Simulation summary

* Sc₂RhPd in P4/mmm: MACE-MPA-0 (machine-learned potential) (remark: without LO-TO splitting) highest zone-center phonon 243 cm-1
* BaCuZnAl in R3m: GGA-PBEsol lowest optical phonon at the zone centre (negative if imaginary) 63.11 cm⁻¹
* LuCu₂ in Fd-3m: rMS-RPBEl formation energy -0.2 eV/atom
* ZnSiAs₂ in R3m, at 6 GPa: r²SCAN (remark: without LO-TO splitting) highest zone-center phonon 470 cm-1
* SnSiC in Imm2: r2SCAN+D3(BJ) density of states within about 0.2 eV of the Fermi level 0.190 states/eV per atom
* ordered Rb₀.₅K₀.₅AuSe₀.₅S₀.₅ in Amm2: PET-MAD-S 1.6 (machine-learned potential) (remark: without LO-TO splitting) highest zone-center phonon 323 cm-1
* Na₃TaS₄ in I-42m: HSE formation energy -1.2 eV/atom
* HgZn₂SeTe₂ in P2: PET-OMat-S (machine-learned potential) volume 27 Å³/atom
* tetra-auricupride (AuCu): LDA (remark: doubtful) mean Fermi velocity 9.680 10⁵ m/s
* CsRbV2As4 in F-43m: HSE12s theoretical band gap 0.0 eV
* CsCd2BO3Cl2 in R32: GGA-PBEsol volume 26 Å³/atom
* Cd2Hg4SeS5 in Cm: r2SCAN+D4 electron effective mass 0.05 m_e
* BaTiF₆ in R-3m: GGA-PBEsol (remark: without LO-TO splitting) highest zone-center phonon 606 cm-1
* GaB₂N₂P in I-4m2, -1.2% biaxial strain in the (001) plane: GGA-PBEsol strain normal to the (001) plane 0.780 %
* H2HgNCl in Pmma: LDA volume 14 Å³/atom
* SrLa₂Te₂F₄ in I4/mmm: HISS lowest optical phonon at the zone centre (negative if imaginary) 64.35 cm⁻¹
* TiTaCr₄ in F-43m: HSE03+SOC theoretical band gap 0.0 eV
* 2H-MoTe₂, -1.5% uniaxial strain along [0001]: r2SCAN+rVV10 theoretical band gap 0.8 eV [experiment: unstrained MoTe2 (2H, P63/mmc): band gap 1.0 eV]
* AgInTe₂ in P-4m2: PET-MAD-S 1.6 (machine-learned potential) formation energy -0.4 eV/atom [experiment: AgInTe2 (I-42d): formation enthalpy -115.1 kJ/mol (powder, 298 K, solid-state EMF at 420-489 K)]
* K₃Tl₂InI₆ in Cm: LDA theoretical band gap 2.3 eV
* CaIrGe₃ in I4mm: r²SCAN volume 19 Å³/atom
* La₂MgZnN in P4/mmm, at 4.5 GPa: LDA theoretical band gap 0.0 eV
* ordered Al₂Se₁.₅S₁.₅ in Cm: r2SCAN0 (remark: doubtful: it includes the strain energy of another functional's geometry) energy of mixing from Al2Se3 and Al2S3 in the P3m1 structure 12.16 meV/atom
* OsP₄ in C222₁: GGA-PBEsol formation energy -0.4 eV/atom
* Nb2S5 in P21/m: HSE12 theoretical band gap 1.4 eV
* ordered Cs₀.₅K₀.₅LaO₂ in P-6m2: GGA-PBEsol electron effective mass 0.64 m_e
* Y₃ScAl₄Ge₄ in Cm: PET-MAD-S 1.6 (machine-learned potential) bulk modulus 84 GPa
* In₃As₂ in R-3m, on the lattice of Sc3As2: HSE density of states within about 0.2 eV of the Fermi level 0.306 states/eV per atom
* SrAlInSnO6 in R3, +1% biaxial strain in the (11-20) plane: r²SCAN lattice constant a 5.345 Å, lattice constant c 17.89 Å, density 5.035 g/cm³, mean distance to the nearest neighbour 2.039 Å, shortest distance from In to its first shell of neighbours 2.102 Å, longest distance from In to its first shell of neighbours 2.278 Å
* InS in R-3m, -3% biaxial strain in the (0001) plane: r2SCAN+D3(BJ) (remark: without LO-TO splitting) highest zone-center phonon 316 cm-1 [experiment: unstrained InS (Pnnm): highest zone-centre phonon 317.6 cm⁻¹ (single crystal, 300 K, Raman scattering)]
* LiCu₃ in Pmm2: AM05 (remark: doubtful) mean Fermi velocity 7.957 10⁵ m/s
* BaCaBeSb2 in Cmc21: N12 volume 29 Å³/atom